Simulation summary

[DFT (PBEsol)] Sr2HfTiO6 [P4/mmm], +3% biaxial strain in the (110) plane: lattice constant a = 5.688 Å, lattice parameter c = 4.139 Å, volumetric mass density = 6.177 g/cm³, average nearest-neighbor distance = 2.159 Å, d_min(Sr–first shell) = 2.844 Å, d_max from Sr to its first coordination shell = 2.916 Å
[r2SCAN+rVV10] TiPtSe₂Te₂ [P-3m1], at 4 GPa: density of states within about 0.2 eV of the Fermi energy = 0.472 states/eV per atom, near-EF spin polarization = 59.49 %, largest atomic spin magnetic moment = 0.357 μB
[r2SCAN+D3(BJ)] Sb₄SeTe₅ [P1], (010)-plane biaxial strain: -0.5%: lattice constant a = 4.216 Å, unit-cell parameter b = 7.360 Å, lattice parameter c = 10.46 Å, volumetric mass density = 6.329 g/cm³, average nearest-neighbor distance = 2.954 Å, d_min(Se–first shell) = 2.769 Å
[PBE+D3(BJ)] NaSb [P63/mmc] (remark: doubtful): average vF = 3.771 10⁵ m/s
[TPSS] NaH [Fm-3m], ε = +2.4% along [001], all other strain components zero: calculated energy gap = 4.16 eV
[DFT (PBEsol)] Ga2NP [Cm], +1% uniaxial strain along [100]: lattice constant a = 18.37 Å, unit-cell parameter b = 3.490 Å, lattice parameter c = 5.759 Å, volumetric mass density = 4.976 g/cm³, average nearest-neighbor distance = 2.061 Å, d_min(P–first shell) = 2.276 Å
[PET-OMat-S (machine-learned potential)] Co₃Ni₃Cu₂ [Pmm2]: average volume per atom = 11.1 A^3/atom
[SevenNet-0+D3(BJ) (machine-learned potential)] LiLaO2 [R-3m] (remark: without LO-TO splitting): top zone-centre optical mode = 413 cm^-1
[r2SCAN+rVV10] WMoSe₂Te₂ [P-6m2], +2.4% (0001) biaxial strain, out-of-plane dimension fixed: calculated lowest direct band-gap energy E_dir = 0.650 eV
[DFT (PBEsol)] HfZr2SiS8 [Pmm2], on the lattice of HfZr2TiS8: average nearest-neighbor distance = 2.529 Å, average of the 8 shortest interatomic distances from the Si site = 2.590 Å
[SevenNet-0 (machine-learned potential)] AuBiTe₂O₈ [P2], at 8 GPa: average volume per atom = 13.3 A^3/atom
[HSEsol] AlIn₃N₄ [P-43m]: calculated lowest direct band-gap energy E_dir = 1.388 eV
[DFT (PBE)] TaMnP [P4/nmm]: net magnetic moment μ = 0.52 Bohr magnetons per atom
[revPBE+D3] CaCdCl₄, 2D form, uniaxial strain of +1.5% in the sheet plane, transverse to the shortest primitive vector: valence band maximum below the vacuum level = 8.12 eV
[DFT (PBEsol)] α-Zn3P2 [P42/nmc], -1% biaxial strain in the (001) plane: strain perpendicular to the (001) plane = 1.039 %
[DFT (PBEsol)] orthorhombic TiNiSi, at 6 GPa: density of states within about 0.4 eV of the Fermi energy = 0.508 states/eV per atom
[DFT (PBE)] Cr₂CoGa [Fm-3m], at 3 GPa: average volume per atom = 12.7 A^3/atom
[SevenNet-l3i5 (machine-learned potential)] Cu₂BrI [Pmc2₁]: B0 = 39 GPa
[DFT (PBE)] Ce2CoAgIn [Pmc21], +2% biaxial strain in the (100) plane: d_max from Co to its first coordination shell = 2.926 Å, strain perpendicular to the (100) plane = -2.384 %
[DFT (PBE)] InAlAsSb [Pmm2], on the lattice of InGaAsSb: B0 = 47 GPa
[GFN1-xTB (tight binding)] 2H-WS₂ [P6₃/mmc], uniaxial strain ε = -1.5% along [11-20] (remark: doubtful: it relaxed to a cell whose proportions differ from the given one's by over 8%): conduction-band effective mass = 0.84 m₀
[PET-OMat-S (machine-learned potential)] W2TiVO8 [Immm], +1.2% biaxial strain in the (001) plane (remark: not the ground state; doubtful: it relaxed to a cell whose proportions differ from the given one's by over 8%): energy difference ΔE with respect to the unstrained lattice = 5.107 meV/atom, average in-plane stress (tensile positive) = 5.761 GPa
[DFT (PBE)] Cs2SnBr3I3 [Fmm2], +1.2% biaxial strain in the (100) plane: d_max from Br to its first coordination shell = 2.681 Å, strain perpendicular to the (100) plane = -1.313 %
[DFT (PBE)] Ni3Sn4 [C2/m], +0.5% biaxial strain in the (001) plane: density of states within about 0.2 eV of the Fermi energy = 0.445 states/eV per atom, energy difference ΔE with respect to the unstrained lattice = 0.398 meV/atom, average in-plane stress (tensile positive) = 0.774 GPa
[DFT (r2SCAN)] Nd₂FeO₄ [I4/mmm]: calculated energy gap = 0.00 eV
[PBE+D3] MgCd2Se2Te [P3m1]: calculated lowest direct band-gap energy E_dir = 0.690 eV
[DFT (PBEsol)] Y3Ni13B2 [P6/mmm], at 1.5 GPa: net magnetic moment μ = 0.05 Bohr magnetons per atom [experiment: Y3Ni13B2 (phase not stated) at ambient pressure: saturation moment per atom 0.0139 μB (5 K, in 5 T, weak ferromagnetism)]
[DFT (PBEsol)] IrSn₂ [Fm-3m], at 2 GPa (remark: without LO-TO splitting): top zone-centre optical mode = 157 cm^-1
[rev-vdW-DF2] SiGe [Pmm2] (remark: doubtful): conduction-band effective mass = 0.32 m₀
[hybrid DFT (HSE06)] FeAlNP [P3m1], in the FeAlNAs lattice: net magnetic moment μ = 1.16 Bohr magnetons per atom
[rev-vdW-DF2] CsCl-type RuAl: average volume per atom = 13.5 A^3/atom [experiment: volume 13.39 Å³/atom (diffraction)]
[DFT (PBE)] InAlPSb [P3m1]: lattice constant a = 4.301 Å, lattice parameter c = 7.049 Å, volumetric mass density = 4.331 g/cm³, average nearest-neighbor distance = 2.516 Å